Sm$_2$RhGe$_3$ (Fmmm) | DFT (r2SCAN) | D$_{calc}$ 8.11 g/cm3 | decomposition energy ΔE$_d$ (compound minus competing phases) -1 meV/atom | electronic DOS g(E$_F$) 0.27 per eV per atom
Ag$_2$HgSnSe$_2$S$_2$ (C2), (1 1 0)-oriented surface | r²SCAN+rVV10 | E$_{surf}$ 0.4 J/m2
Ta$_3$N$_5$ (Cmcm) | r²SCAN+rVV10 | formation energy from the elements -1.3 eV atom⁻¹; vs expt.: formation enthalpy = -849.8 kJ/mol (powder, high-temperature oxide melt drop solution calorimetry)
CsBiNb2O7 (Pmc21) | DFT (r2SCAN) | net magnetization 0.0 μB per atom
SrY$_2$O (R$\bar{3}$m) | r²SCANh | D$_{calc}$ 4.44 g/cm3 | decomposition energy ΔE$_d$ (compound minus competing phases) 293 meV/atom
LaPdSn$_2$ (Cmcm), (1 1 0)-oriented surface | DFT (r2SCAN) | E$_{surf}$ 0.9 J/m2
fluorite-type SrCl$_2$ | DFT (r2SCAN) | mean atomic volume 29 Å3/atom; vs expt.: volume = 28.23 Å³/atom (diffraction)
La9Al3N2 (P-3m1) | DFT (r2SCAN) | shear modulus G 32 GPa | tensile modulus 78 GPa
Mn$_2$Si (I4/mmm) | DFT (r2SCAN) | maximum magnetic moment on an individual atom 2.70 Bohr magnetons | J$_s$ 0.00 T | magnitude of the spin polarization at the Fermi level 0.00 % | energy of the lowest non-ferromagnetic order relative to the ferromagnetic state -122 meV per magnetic atom
Zr$_3$N (R$\bar{3}$c) | DFT (r2SCAN) | particle elongation (Gibbs–Wulff construction) 1.1 | ECS flatness 1 | average surface energy of the equilibrium crystal shape 1.922 J/m2 | formation energy ΔE$_f$ for a 5 nm crystallite -0.750 eV atom⁻¹ | sphericity of the Wulff shape 0.96
La$_3$Pd$_2$Cu$_3$ (P$\bar{6}$2m) | DFT (r2SCAN) | bulk modulus B 69 GPa
Ca$_5$Al$_2$Sb$_6$ (Pbam) | r²SCAN+rVV10 | formation energy from the elements -0.9 eV atom⁻¹
MnPS3 (C2/m), (001) surface | r²SCAN+rVV10 | ionization energy 6.2 eV
Bi$_{31}$MnO$_{32}$Se$_{16}$ (P4mm), (1 1 1)-oriented surface | DFT (r2SCAN) | E$_{surf}$ 0.5 J/m2
Ba8Sr2Au3RhO16 (Pmm2) | DFT (r2SCAN) | formation energy from the elements -2.1 eV atom⁻¹
Zr$_{24}$P$_8$H (P2), (1 0 1)-oriented surface | r²SCAN+rVV10 | workfunction 3.2 eV
SrIr2P2 (P3221) | DFT (r2SCAN) | formation energy from the elements -1.0 eV atom⁻¹
Nb3Sb (I-42m) | DFT (r2SCAN) | contribution of {001} to the surface area of the equilibrium crystal shape (ECS) 3.5 %
Sr$_2$GeO$_4$ (I4/mmm), non-spin-polarized | DFT (r2SCAN) | formation energy from the elements -2.7 eV atom⁻¹
Ni$_4$InSb (Cmcm) | DFT (r2SCAN) | bulk modulus B 155 GPa
RbHgAs (P63/mmc), (11-24) surface | r²SCAN+rVV10 | ionization energy 3.7 eV
La2AlTe (Cmcm) | DFT (r2SCAN) (remark: the magnetic order is undecided) | maximum magnetic moment on an individual atom 0.10 Bohr magnetons | J$_s$ 0.00 T | magnitude of the spin polarization at the Fermi level 0.00 %
Mn2Pd9Tl (P4/mmm) | DFT (r2SCAN) | mean atomic volume 15 Å3/atom
MgZn2Se3 (Cc) | G0W0 with spin-orbit coupling | calculated energy gap 3.1 eV
Zr$_3$GeO$_8$ (I$\bar{4}$2m) | DFT (r2SCAN) | contribution of {001} to the surface area of the equilibrium crystal shape (ECS) 15.5 %
scheelite-type BaWO$_4$ | DFT (r2SCAN) | ε(0) 9; vs expt.: static permittivity = 8.2 (ceramic, microwave frequency, sintered)
Mg$_5$Al$_7$O$_{16}$ (P2/m) | r²SCAN+rVV10 | shear modulus G 87 GPa | tensile modulus 228 GPa
Hf$_4$N$_3$ (R$\bar{3}$m), (01$\bar{1}$5)-oriented surface | DFT (r2SCAN) | workfunction 2.8 eV
Ni2GeSi (P21/m), interstitial Be | DFT (r2SCAN) (remark: sensitive to the k-mesh) | Be binding energy (one added atom) -0.82 eV
AsTe (P$\bar{3}$m1) | r²SCAN+D4 | D$_{calc}$ 6.26 g/cm3 | decomposition energy ΔE$_d$ (compound minus competing phases) 40 meV/atom | electronic DOS g(E$_F$) 0.04 per eV per atom
La31Cr (Pm-3m) | DFT (r2SCAN) | shear modulus G 15 GPa | tensile modulus 35 GPa
Sr$_4$As$_2$O (I4/mmm) | derived from HSE06, and from the study of doping limits (r²SCAN+rVV10, against HSE06's band edges) | separation of the n-type and p-type Fermi-level pinning energies 2.51 eV